formula  space group  case  functional  remark  calculated minimum direct band gap [eV]  observed
KLaTi₂O₆  I-42m, tetragonal  -  PBE0  -  4.198  -
AlB₅Sb₆  Pm, monoclinic  -  DFT-LDA  doubtful: the gap is so narrow that the bands may be crossed or inverted  0.200  -
ordered Sn₀.₂₅Ge₀.₂₅Si₀.₅O₂  C2, monoclinic  +2% uniaxial deformation along [100]  HSE06@PBE  -  5.122  -
Li₂NbBiO₆  R3, rhombohedral  uniaxially strained by -2.4% along [1-100], zero transverse strain  HSE06@PBE  -  3.031  -
elpasolite Rb₂KGaF₆  Fm-3m, cubic  -  DFT-LDA  -  6.212  -
ordered Sc₀.₅Ga₀.₅N  P-3m1, trigonal  in the unit cell of ScInN₂  HSE06 hybrid DFT  -  1.936  -
MgHgS2  R3m  +3% biaxial strain in the (0001) plane  GW (G0W0@PBE)  -  1.319  -
magnesium germanium nitride  P3m1, trigonal  [1-100]–[0001] shear strain: +4.5%  GW (G0W0@PBE)  -  1.252  MgGeN2 (Pna21): band gap = 4.28 eV (film, optical transmittance)
TaSbO5  Pm  +1.6% biaxial strain in the (100) plane, other dimensions held  HSE06@PBE  -  3.427  -
Na₅InSe₂S₂  P2₁, monoclinic  +0.5% uniaxial deformation along [001]  PBE0@PBE  -  3.362  -
ordered ZnS₀.₅Se₀.₅  P-4m2, tetragonal  uniaxially strained by +2.4% along [001], zero transverse strain  GW (G0W0@PBE)  -  2.280  -
Sc₂Cd₃SnO₈  Cm, monoclinic  +3% uniaxial deformation along [001]  PBEsol0  -  3.199  -
GaSb₃SeTe₅  -  2D sheet  HSEsol  -  0.892  -
wurtzite ZnSe  P63mc  -  PBE+D3  -  1.437  band gap = 2.8 eV (wurtzite, 0 K, direct)
ordered GaTe₀.₂₅Se₀.₂₅S₀.₅  P3m1, trigonal  (0001)-plane biaxial strain: -3.6%  PBE+D3(BJ)  doubtful: the gap is so narrow that the bands may be crossed or inverted  0.338  -
Al₃PAs₂  Imm2, orthorhombic  -  revPBE+D3(BJ)  -  1.684  -